According to DFT (LDA), B20 CoGe (P213) (at 15 GPa) has a lowest optical-branch frequency at the BZ center (negative for an imaginary mode) of 158.8 1/cm.
At the DFT-PBE level, Ag2BiCo (Fm-3m, cubic) (remark: doubtful) shows a density of states within about 0.2 eV of the Fermi energy of 1.250 states/eV per atom, a mean Fermi speed of 2.074 10⁵ m/s and a spin polarization P close to the Fermi level of -76.69 %.
According to DFT-PBEsol, cubic lanthanum aluminum oxide (+0.5% equibiaxial strain in (001)) (remark: doubtful) has a hole effective mass mh* harmonically averaged over directions of 0.879 mₑ.
According to PBE0@PBE, Cd3O10Se3 (P2_1, monoclinic) (-1.5% equibiaxial strain in (010)) has a theoretical lowest direct bandgap of 5.758 eV. Measurements on unstrained Cd3O10Se3 (P21) find a band gap of 4.39 eV (298 K, UV-vis diffuse reflectance).